Computed values

evGW@r2SCAN predicts that BaCa2Se2S (Imm2) has a calculated band gap of 4.1 eV.

HSE06 predicts that TiNbCu (P4/nmm) has a calculated band gap of 0.0 eV.

HSE06 predicts that CdHgSTe (Cm) (+2.4% shear strain between [010] and [001]) has a calculated band gap of 0.6 eV.

LDA predicts that InVO4 (Cmcm) has a calculated band gap of 3.1 eV.

HSE03 predicts that CdHgS2 (Pmc2_1) has a calculated band gap of 1.1 eV.

rVV10 gives TaRe2S5Se (P3m1) a calculated band gap of 0.0 eV.

BEEF-vdW predicts that TaNb3V6Al2 (R3m) has a calculated band gap of 0.0 eV.

HSE06 gives YGe3 (Cmcm) (+2% uniaxial strain along [010]) a calculated band gap of 0.0 eV.

r2SCAN+D3(BJ) gives Al2Te2ClI (P1) a calculated band gap of 2.2 eV.

DD-r2SCANH gives HfTiSi2O8 (I-4m2) a calculated band gap of 4.9 eV.

r2SCAN0 predicts that PbSi4C5 (I-4m2) has a calculated band gap of 2.6 eV.

WC predicts that TaAu5 (P-62m) has a calculated band gap of 0.0 eV.

PBEsol gives CsLi2Au3Br6 (C2/m) (remark: doubtful: two programs disagree under PBEsol) a calculated band gap of 2.4 eV.

HSE06 gives Ti2TaNb3 (Cmmm) a calculated band gap of 0.0 eV.

HSE12s predicts that HfNiAs (P63/mmc) has a calculated band gap of 0.0 eV.

HSE06 predicts that PbFCl-type BaHCl has a calculated band gap of 4.5 eV.

HSE06 gives Cd4HgZnS6 (P3m1) (on the lattice of Cd4HgZnSe6) a calculated band gap of 1.4 eV.

HSE06 gives YTi5Al4 (P4/mmm) a calculated band gap of 0.0 eV.

LDA gives Ta3Mo4 (R3m) a calculated band gap of 0.0 eV.

HISS+SOC predicts that BaBi2ZrO6 (R-3) (at 4.5 GPa) has a calculated band gap of 3.9 eV.

HSE06 predicts that SnZnS2 (P3m1) has a calculated band gap of 1.6 eV.

HSE06 predicts that Hf5Ru3 (P4/mmm) has a calculated band gap of 0.0 eV.

r2SCAN predicts that MoSi2 (Cmcm) has a calculated band gap of 0.0 eV.

HISS gives 1T-TiTe2 (+3% shear strain between [1-100] and [11-20]) a calculated band gap of 0.0 eV. Measurements on unstrained TiTe2 (P-3m1) find a band gap of 0 eV (metallic, no gap).